We ran DFT-r2SCAN on B4N3P (P3m1) and found that its average volume per atom is 7.2 Å³ per atom.

When hexagonal ZrO (P-62m) (+1.6% uniaxial strain along [1-100]) is calculated with DFT-HSE06, the average volume per atom is 12.8 Å³ per atom. In the lab, unstrained ZrO (Fm-3m) shows a volume of 12.33 Å³/atom (diffraction).

When Ga3AlPSb3 (Cm) (+1% biaxial strain in the (010) plane) is calculated with DFT-r2SCAN, the average volume per atom is 27.0 Å³ per atom.

When VCoGe (F-43m, #216) is calculated with DFT (LDA), the average volume per atom is 13.1 Å³ per atom.

When FeAs2 (Pnnm) is calculated with DFT (LDA), the average volume per atom is 14.4 Å³ per atom. Experimentally, it has a volume of 15.24 Å³/atom (diffraction).

We ran r²SCAN+rVV10 on 1T-MnSe2 (P-3m1) (+1.5% biaxial strain in the (0001) plane) and found that its average volume per atom is 21.1 Å³ per atom. Experimentally, unstrained MnSe2 (Pa-3) has a volume of 22.02 Å³/atom (diffraction).

When Ca2AuGa3 (Cm, #8) (uniaxial strain ε = -2.4% along [001]) is calculated with MACE-MPA-0 (machine-learned potential), the average volume per atom is 21.6 Å³ per atom.

We ran DFT-PBEsol on TiMoN2 (Amm2) and found that its average volume per atom is 9.6 Å³ per atom.

We ran SCAN+rVV10 on YPd (Cmcm, #63) and found that its average volume per atom is 21.9 Å³ per atom.

We ran DFT-r2SCAN on RbTaO3 (Pm-3m, #221) and found that its average volume per atom is 13.1 Å³ per atom. In the lab, RbTaO3 (C2/m) shows a volume of 16.53 Å³/atom (diffraction).

When CdP2O6 (P-31m) is calculated with SCAN+rVV10, the average volume per atom is 9.6 Å³ per atom. Experiment gives CdP2O6 (C2/c) a volume of 13.41 Å³/atom (296 K, diffraction).

When CBrN (Pmmn, #59) is calculated with HSE06+D3, the average volume per atom is 24.0 Å³ per atom.

When SrCaAu2Zn (Imm2, #44) (uniaxial strain ε = +2% along [001]) is calculated with AM05, the average volume per atom is 24.3 Å³ per atom.

We ran DFT-HSE06 on KTlH2F4 (I422) and found that its average volume per atom is 15.2 Å³ per atom.

We ran rVV10 on HgGaBr4 (P-1, #2) (pressurized to 3 GPa) and found that its average volume per atom is 27.6 Å³ per atom.

When In2PAs (P3m1, #156) (-1.2% (0001) biaxial strain) is calculated with OFR2, the average volume per atom is 26.2 Å³ per atom.

We ran DFT-r2SCAN on GaAlB2P4 (Amm2, #38) and found that its average volume per atom is 15.7 Å³ per atom.

We ran HSE06+D3(BJ) on Cu2SnGeO6 (Pmm2, #25) (remark: not the ground state) and found that its average volume per atom is 11.9 Å³ per atom.

When 3R-AgInO2 is calculated with PET-OMat-S+D3(BJ) (machine-learned potential), the average volume per atom is 15.0 Å³ per atom. In the lab, it shows a volume of 14.63 Å³/atom (diffraction).

We ran DFT-PBEsol on TaPt (P4/nmm, #129) and found that its average volume per atom is 16.4 Å³ per atom.

We ran DFT-HSE06 on ScSi2 (Cmcm, #63) and found that its average volume per atom is 16.6 Å³ per atom. Experiment gives ScSi2 (P6/mmm) a volume of 14.97 Å³/atom (diffraction).

We ran DFT-HSE06 on Li2Nb2Se3S (P3m1, #156) (uniaxial strain ε = +1.5% along [11-20]) and found that its average volume per atom is 17.4 Å³ per atom.

We ran DFT-PBEsol on Zn6TiO8 (Fm-3m, #225) and found that its average volume per atom is 10.3 Å³ per atom.

We ran MACE-MPA-0 (machine-learned potential) on Mg3ZnO2S2 (C2, #5) and found that its average volume per atom is 16.7 Å³ per atom.